Calculated properties

Compound, Space group, Case, Theory, Remark, Result, measured
vanadium gallium carbide (V2GaC), R3m, -, GGA-PBEsol, -, volume 11.7 A^3/atom, -
KRuS3, R-3m, -, B3PW91, doubtful, calculated electronic band gap 0.52 eV, -
UCo3, R-3m, "Nb substituting for U (20-fold site), 11.1% Nb", r²SCAN, -, average DOS within approximately ±0.4 eV of the Fermi level 1.417 states/eV per atom, -
niobium ruthenium silicide (NbRu5Si4), P4/mmm, "(101) surface, film thickness 8.6 Å", GGA-PBEsol, -, E_vac − EF 4.32 eV, -
Pd2ZnIn intermetallic, P4/mmm, "Hg incorporated on the In sublattice (Hg_In), 1 out of 8", HSE, -, average DOS within approximately ±0.4 eV of the Fermi level 0.310 states/eV per atom, -
TiAs, P213, "(001) surface, 12.5 Å film", r²SCAN, -, specific surface energy 1.12 J m-2, -
Zr3Fe intermetallic, Cmcm, "(100) surface, film thickness 6.5 Å", r²SCAN, "doubtful: the cells may be in different spin or electronic states, so their differences needn't come from the stated change", average DOS within approximately ±0.2 eV of the Fermi level 0.999 states/eV per atom, -
Mn2Sn3O8, C2/m, "(110) surface, 10.5 Å film", HSE, -, nearest-neighbor distance averaged over all atoms 2.024 Å; film thickness (nucleus to nucleus) 9.658 Å; shortest nearest-neighbor distance 1.897 Å, -
orthorhombic copper metagermanate, -, "B incorporated on the Ge sublattice (B_Ge), 1 out of 8", r2SCAN+rVV10, not the ground state, calculated largest Eg near the Fermi energy 0.716 eV; calculated energy gap between occupied and unoccupied states 0.000 eV, "undoped CuGeO3 (orthorhombic chain germanate, Pmma): band gap 3.5 eV (optical absorption)"
Cs2Pb2STe2, C2/m, "(010) surface, film thickness 7.9 Å", GAM, -, ionization potential 3.89 eV, -
In2Ga2STe5, Cm, "neutral Ga interstitial, 30-atom cell, from the pure elements", r²SCAN, -, formation energy 1.13 eV, -
AlGaGe2S6, P312, -, r2SCAN+D3(BJ), -, volume 20.2 A^3/atom, -
ordered Sc0.5In0.25Al0.25N, P4mm, "(110) surface, film thickness 8.9 Å", HISS, -, ionization potential 4.64 eV, -
C5Mo4SiW2, P3m1, "Ga incorporated on the Si sublattice (Ga_Si), 1 out of 4", HSE, -, substitutional energy 0.16 eV, -
AsIn6N5, P3m1, "neutral missing In atom (V_In) (site 6 of 6), 36-atom cell, μi = μi(pure element)", LDA, doubtful: it includes the strain energy of another functional's geometry, formation energy 4.96 eV, -
BiO6SbSr2, R3, -, r²SCAN, -, E_f -2.25 eV atom⁻¹, -
orthorhombic barium silicide, -, "Ni incorporated on the Si sublattice (Ni_Si) (site 2 of 3), 1 out of 16", r²SCAN, -, calculated largest Eg near the Fermi energy 0.303 eV; calculated energy gap between occupied and unoccupied states 0.000 eV, undoped BaSi2 (Pnma): band gap 1.3 eV
IrRhCoAl3 intermetallic, P4mm, "(110) surface, film thickness 8.3 Å", HSE, doubtful: it includes the strain energy of another functional's geometry, specific surface energy 2.18 J m-2, -
V3C2Si, P63/mmc, "neutral C vacancy, 48-atom cell", LDA, -, average DOS within approximately ±0.4 eV of the Fermi level 0.668 states/eV per atom, -
In2Ga4P3Sb3, P3m1, -, MACE-MPA-0+D3(BJ) (machine-learned potential), -, Hill-averaged shear modulus GH 23.77 GPa; aggregate Young's modulus Y (VRH) 62.76 GPa; C11 91.55 GPa; C12 40.40 GPa; C13 37.06 GPa; C33 112.3 GPa, -
Sr2PdIn2 intermetallic, C2/m, "(010) surface, film thickness 8.8 Å", r2SCAN+SOC, doubtful: it includes the strain energy of another functional's geometry, specific surface energy 0.73 J m-2, -
SnSi2Ge3, Cmc21, "(110) surface, 7.9 Å film, hydrogen-capped", SevenNet-0 (machine-learned potential), -, surface energy referenced to the bulk and molecular H2 0.108 J m-2, -
MgZr4Rh5 intermetallic, P4/mmm, -, HSE, -, calculated electronic band gap 0.00 eV, -
Tl2Cu2ZrS4, C2/m, "(010) surface, 7.4 Å film", HSE, -, calculated Eg (direct) 2.335 eV, -